Computed values

With rSCAN, we obtain for ZrNF in F$\bar{4}$3m a lowest ω$_{opt}$(Γ) (< 0 if imaginary) of 258.9 1/cm.

Calculations on Zn$_{2}$SnSiO$_{6}$ in R3 with PBEsol yield a mass per unit volume of 6.102 g/cm^3, an average nearest-neighbor distance of 1.874 Å, a lattice parameter a of 5.074 Å, a lattice parameter c of 13.68 Å and an average of the 6 shortest interatomic distances from the Sn site of 2.065 Å.

Calculations on Ni3N in P6322 (-1% biaxial strain in the (0001) plane) with PBE+rVV10L yield an average volume per atom of 10 Å³ per atom.

Calculations on the tantalum arsenide TaAs$_{2}$ in C2/m with r2SCAN+rVV10 yield a calculated energy gap of 0.0 eV.

Calculations on La$_{3}$Sn intermetallic in Pm$\bar{3}$m with PBE yield an incompressibility of 43 GPa.

Calculations on GaAlNSb in R3m with PBEsol (remark: doubtful) yield a mean density of states in a window of roughly ±0.2 eV centred on E$_{F}$ of 0.249 states/eV per atom and a Fermi velocity averaged over the Fermi surface of 8.830 10⁵ m/s.

With WC, we obtain for Ti$_{3}$C$_{2}$Ge MAX phase a mean density of states in a window of roughly ±0.4 eV centred on E$_{F}$ of 0.305 states/eV per atom.

With PBEsol, we obtain for HfZr4O10 in I4/m (-1.5% biaxial strain in the (001) plane) a lattice parameter a of 7.877 Å, a lattice parameter c of 5.089 Å, a mass per unit volume of 7.399 g/cm^3, an average nearest-neighbor distance of 2.166 Å, a shortest bond length from O to its first coordination sphere of 2.161 Å and a longest O–neighbour distance in the first coordination sphere of 2.179 Å.

With PET-OMAD-S (machine-learned potential), we obtain for the zirconium titanium niobium nitride Zr$_{2}$Ti$_{4}$NbN$_{7}$ in R$\bar{3}$m (+1.5% biaxial strain in the (0001) plane) an average volume per atom of 10 Å³ per atom.

With PBEsol, we obtain for Sb$_{2}$O$_{5}$ in P2$_{1}$/c (-0.8% biaxial strain in the (100) plane) a strain energy per atom of 1.340 meV per atom and a direction-averaged in-plane stress σ$_{ip}$ (positive for tension) of -2.358 GPa.

Calculations on Mg$_{2}$SiGeO$_{6}$ in R3 with r2SCAN (remark: doubtful) yield a hole eff. mass (directional harmonic avg.) of 2.606 m_0.

With PET-OMAD-S (machine-learned potential), we obtain for BaRu2P2 in I4/mmm an average volume per atom of 19 Å³ per atom.

Calculations on Ti4Pt3CoSi8 in Pm with PBE yield a formation enthalpy of -0.5 eV atom⁻¹.

With PET-OMat-S (machine-learned potential), we obtain for Ir$_{6}$Li$_{6}$Zn$_{2}$SnGe in Fmm2 a formation enthalpy of -0.3 eV atom⁻¹.

Calculations on ordered W$_{0.75}$Mo$_{0.25}$Se$_{2}$ in Pmm2 with PET-OMat-S (machine-learned potential) (remark: doubtful: it includes the strain energy of another functional's geometry) yield a formation enthalpy of -0.6 eV atom⁻¹.

With PBE+D3(BJ), we obtain for ReAsF in P$\bar{6}$m2 (at 1.5 GPa) a lattice parameter a of 2.814 Å, a lattice parameter c of 12.59 Å, a mass per unit volume of 10.77 g/cm^3, an average nearest-neighbor distance of 2.481 Å, a shortest bond length from F to its first coordination sphere of 2.375 Å and a longest F–neighbour distance in the first coordination sphere of 2.375 Å.

Calculations on W$_{2}$SeO$_{9}$ in Cmmm with PET-OMAD-S (machine-learned potential) yield a lowest ω$_{opt}$(Γ) (< 0 if imaginary) of -289.5 1/cm.

Calculations on Ga$_{3}$NSe$_{3}$ in P$\bar{6}$2m with r2SCAN+D3(BJ) yield a calculated direct band gap of 1.858 eV.

Calculations on NdIr3B2 in P6/mmm (+1.2% uniaxial strain along [11-20]) with LDA yield a mean density of states in a window of roughly ±0.2 eV centred on E$_{F}$ of 1.921 states/eV per atom, a spin polarization P close to the Fermi level of 92.09 % and a maximum local spin moment of 3.271 μ_B.

Calculations on LiMg2Ga in Fm-3m with PBE+D3(BJ) yield an average volume per atom of 17 Å³ per atom. Measurements on it find a volume of 17.72 Å³/atom (diffraction).

With PBEsol, we obtain for SrZn2CO in P3m1 a mean density of states in a window of roughly ±0.2 eV centred on E$_{F}$ of 0.125 states/eV per atom.

With PBEsol, we obtain for beta-Co a Debye temperature from elastic constants of 524.1 K. When it is measured, the Debye temperature is 410 K (cubic).

Calculations on rhombohedral BiAlO$_{3}$ in R3c with r2SCAN yield an average volume per atom of 11 Å³ per atom.

With PBE, we obtain for the vanadium cobalt germanide VCo$_{2}$Ge in Fm$\bar{3}$m (remark: without LO-TO splitting) a highest Γ-point phonon frequency of 233 1/cm.